According to CHGNet 0.3.0 (machine-learned potential), VCuLiF6 in P312 has an elastic constant C44 of 31.45 GPa, a Poisson's ratio (Hill average) of 0.382, a longitudinal speed of sound in a polycrystal of 5.080 km/s, a transverse speed of sound in a polycrystal of 2.222 km/s and an elastic Debye temperature of 335.3 K.

At the PET-OMat-S (machine-learned potential) level, Co4WTa5 in P4/mmm shows an elastic constant C44 of 67.64 GPa, a Poisson's ratio (Hill average) of 0.362, a longitudinal speed of sound in a polycrystal of 4.423 km/s, a transverse speed of sound in a polycrystal of 2.059 km/s and an elastic Debye temperature of 279.3 K.

At the PET-OMat-S (machine-learned potential) level, AgSmSe2 in R-3m shows an elastic constant C44 of 5.41 GPa and a Poisson's ratio (Hill average) of 0.389.

According to PBEsol, SnAlNi in F-43m has an elastic constant C44 of 54.13 GPa, a Poisson's ratio (Hill average) of 0.298, a longitudinal speed of sound in a polycrystal of 5.309 km/s, a transverse speed of sound in a polycrystal of 2.850 km/s and an elastic Debye temperature of 369.0 K.

At the SevenNet-l3i5 (machine-learned potential) level, Mn6BGe2 in P-62m (remark: doubtful: it relaxed to a cell whose proportions differ from the given one's by over 8%) shows an elastic constant C44 of 93.44 GPa, a Poisson's ratio (Hill average) of 0.342, a longitudinal speed of sound in a polycrystal of 5.266 km/s, a transverse speed of sound in a polycrystal of 2.578 km/s and an elastic Debye temperature of 383.2 K.

According to PBEsol, CdHg3Zn4Te8 in P3m1 has an elastic constant C44 of 15.40 GPa, a Poisson's ratio (Hill average) of 0.328, a longitudinal speed of sound in a polycrystal of 3.196 km/s, a transverse speed of sound in a polycrystal of 1.617 km/s and an elastic Debye temperature of 171.7 K.

According to MACE-MPA-0 (machine-learned potential), Mn3CoRuGe3 in P6322 has an elastic constant C44 of 48.14 GPa, a Poisson's ratio (Hill average) of 0.298, a longitudinal speed of sound in a polycrystal of 5.264 km/s, a transverse speed of sound in a polycrystal of 2.824 km/s and an elastic Debye temperature of 392.1 K.

According to MACE-MPA-0 (machine-learned potential), La2PdCdSb2O2 in P-4m2 has an elastic constant C44 of 33.39 GPa, a Poisson's ratio (Hill average) of 0.315, a longitudinal speed of sound in a polycrystal of 3.880 km/s, a transverse speed of sound in a polycrystal of 2.015 km/s and an elastic Debye temperature of 240.6 K.

At the PET-OMat-S (machine-learned potential) level, Sn2Fe3Nb2 in R3m shows an elastic constant C44 of 80.36 GPa, a Poisson's ratio (Hill average) of 0.313, a longitudinal speed of sound in a polycrystal of 5.482 km/s, a transverse speed of sound in a polycrystal of 2.861 km/s and an elastic Debye temperature of 378.3 K.

At the PET-OMat-S (machine-learned potential) level, PuCaO4 in R-3m shows an elastic constant C44 of 77.31 GPa, a Poisson's ratio (Hill average) of 0.334, a longitudinal speed of sound in a polycrystal of 5.051 km/s, a transverse speed of sound in a polycrystal of 2.522 km/s and an elastic Debye temperature of 359.5 K.

At the SevenNet-l3i5 (machine-learned potential) level, TaPbNO2 in P4/mmm (in the BaTaNO2 lattice) shows an elastic constant C44 of 86.44 GPa, a Poisson's ratio (Hill average) of 0.269, a longitudinal speed of sound in a polycrystal of 5.353 km/s, a transverse speed of sound in a polycrystal of 3.009 km/s and an elastic Debye temperature of 411.8 K.

According to SevenNet-0 (machine-learned potential), BaRbAs in P-62m (in the KBaAs lattice) has an elastic constant C44 of 9.25 GPa, a Poisson's ratio (Hill average) of 0.351, a longitudinal speed of sound in a polycrystal of 2.939 km/s, a transverse speed of sound in a polycrystal of 1.407 km/s and an elastic Debye temperature of 141.9 K.

According to PET-MAD-S 1.6 (machine-learned potential), Al3Pd2Hf3 in P-62m has an elastic constant C44 of 89.18 GPa, a Poisson's ratio (Hill average) of 0.288, a longitudinal speed of sound in a polycrystal of 4.694 km/s, a transverse speed of sound in a polycrystal of 2.560 km/s and an elastic Debye temperature of 323.4 K.

At the PBEsol level, CoPO in P213 shows an elastic constant C44 of 83.37 GPa, a Poisson's ratio (Hill average) of 0.259, a longitudinal speed of sound in a polycrystal of 7.723 km/s, a transverse speed of sound in a polycrystal of 4.408 km/s and an elastic Debye temperature of 672.4 K.

According to WC, rock-salt tantalum(IV) carbide in Fm-3m has an elastic constant C44 of 183.4 GPa, a Poisson's ratio (Hill average) of 0.227, a longitudinal speed of sound in a polycrystal of 6.687 km/s, a transverse speed of sound in a polycrystal of 3.974 km/s and an elastic Debye temperature of 589.1 K. In the lab, TaC (Fm-3m) shows a C44 of 190 GPa (B1, single crystal, neutron data), a Poisson's ratio of 0.24 (298 K) and a Debye temperature of 590 K (rock salt, powder, calorimetric, specific heat).

According to MACE-MPA-0 (machine-learned potential), TiPt2Al in P4/mmm has an elastic constant C44 of 108.8 GPa, a Poisson's ratio (Hill average) of 0.331, a longitudinal speed of sound in a polycrystal of 4.838 km/s, a transverse speed of sound in a polycrystal of 2.433 km/s and an elastic Debye temperature of 330.1 K.

At the PET-MAD-S 1.6 (machine-learned potential) level, Cd4ZnS5 in I-4m2 shows an elastic constant C44 of 26.31 GPa, a Poisson's ratio (Hill average) of 0.367, a longitudinal speed of sound in a polycrystal of 4.327 km/s, a transverse speed of sound in a polycrystal of 1.982 km/s and an elastic Debye temperature of 230.2 K.

At the MACE-MPA-0 (machine-learned potential) level, Hg8SeTe7 in R3m shows an elastic constant C44 of 12.31 GPa, a Poisson's ratio (Hill average) of 0.331, a longitudinal speed of sound in a polycrystal of 2.774 km/s, a transverse speed of sound in a polycrystal of 1.393 km/s and an elastic Debye temperature of 140.4 K.

At the r2SCAN+D3(BJ) level, InSb5Te9 in P3m1 shows an elastic constant C44 of 8.50 GPa and a Poisson's ratio (Hill average) of 0.310.

At the MACE-MPA-0 (machine-learned potential) level, Ti4Cu5Pt in P3m1 shows an elastic constant C44 of 30.19 GPa and a Poisson's ratio (Hill average) of 0.441.

At the Stillinger-Weber (force field) level, Hg2Cd2SSe3 in P3m1 shows an elastic constant C44 of 23.58 GPa, a Poisson's ratio (Hill average) of 0.297, a longitudinal speed of sound in a polycrystal of 3.640 km/s, a transverse speed of sound in a polycrystal of 1.955 km/s and an elastic Debye temperature of 216.3 K.

At the MACE-MPA-0 (machine-learned potential) level, Cu5Ru3Ti8 in P4mm shows an elastic constant C44 of 76.27 GPa, a Poisson's ratio (Hill average) of 0.339, a longitudinal speed of sound in a polycrystal of 5.417 km/s, a transverse speed of sound in a polycrystal of 2.674 km/s and an elastic Debye temperature of 365.9 K.

At the PET-OMat-S (machine-learned potential) level, Cu3Pd2Ni2Co in P4mm shows an elastic constant C44 of 99.19 GPa, a Poisson's ratio (Hill average) of 0.346, a longitudinal speed of sound in a polycrystal of 4.951 km/s, a transverse speed of sound in a polycrystal of 2.402 km/s and an elastic Debye temperature of 347.2 K.

According to r2SCAN, Ag5Mg4Sr in P4/mmm has an elastic constant C44 of 27.25 GPa, a Poisson's ratio (Hill average) of 0.327, a longitudinal speed of sound in a polycrystal of 3.795 km/s, a transverse speed of sound in a polycrystal of 1.923 km/s and an elastic Debye temperature of 235.8 K.